MoO48Sn15TaZr7 (space group P1, No. 1)
functional: r²SCAN
remark: the magnetic order is undecided
site magnetic moment (max.): 1.75 μB
saturation magnetisation μ_0M_s: 0.04 T
lowest energy among non-FM spin configurations, referenced to FM: 0.0 meV per magnetic atom

MnPtB (space group Cmcm)
functional: r²SCAN
ΔH_f: -0.41 eV atom⁻¹

Sr3PbMn4O10 (space group Pmn21), interstitial O
functional: r²SCAN+U
binding energy for single-O insertion: 1.31 eV
change in cell volume induced by one extra oxygen atom: -0.3 Å^3
O-induced change in net cell magnetic moment (one atom added): 0.00 μB
unsigned volume change induced by one extra oxygen atom: 0.3 Å^3

BiKNaS2 (space group P-1, No. 2)
functional: r²SCAN+rVV10
total magnetic moment per atom: 0.00 μB per atom

As3Ti3V2 (space group P63/mcm, No. 193), (10-10) facet
functional: r²SCAN
remark: on (10−10), N next to V, H to Ti and V
r2SCAN energy of NH3 fragments coadsorbed on neighboring sites: -2.29 eV

Al9Ir3La2 (space group Cmcm, No. 63)
functional: r²SCAN
mass density: 7.46 g/cm^3
signed distance to the hull of all other phases (positive above): -80 meV/atom
E_coh per atom: 5.28 eV atom⁻¹
density of states at the Fermi level: 0.36 per eV per atom

AlHg2NaO4 (space group P42/mcm, No. 132)
functional: r²SCAN
mass density: 5.87 g/cm^3
signed distance to the hull of all other phases (positive above): 149 meV/atom
E_coh per atom: 3.57 eV atom⁻¹

Cl6LuY (space group Fdd2, No. 43)
functional: r²SCAN
mass density: 3.13 g/cm^3
signed distance to the hull of all other phases (positive above): 2 meV/atom
E_coh per atom: 4.63 eV atom⁻¹

B20Ca5Rh6 (space group P-3m1, No. 164)
functional: a learned potential, on a structure that the potential relaxed and DFT didn't
equilibrium volume V_0 from ML force field relaxation only (no DFT relaxation): 11.60 Å³/atom
E_f (MLIP energy and geometry, not DFT-relaxed): -0.290 eV atom⁻¹
MLIP energy above competing phases (MLIP-relaxed structure, no DFT relaxation): 219 meV/atom

zincblende lead monotelluride (space group F-43m, No. 216)
functional: r²SCAN+rVV10
calculated energy gap: 0.64 eV
experiment: PbTe (Fm-3m): band gap = 0.29 eV (powder, diffuse reflectance)

AsGaNi5Zn3 (space group Amm2, No. 38), treated as non-magnetic
functional: r²SCAN+rVV10
mass density: 8.80 g/cm^3
E_coh per atom: 3.77 eV atom⁻¹
density of states at the Fermi level: 0.476 per eV per atom

CuLa3O3Se2 (space group P4/nmm, No. 129)
functional: HSE06
calculated smallest direct gap: 2.73 eV
calculated band gap in the presence of spin-orbit coupling: 2.64 eV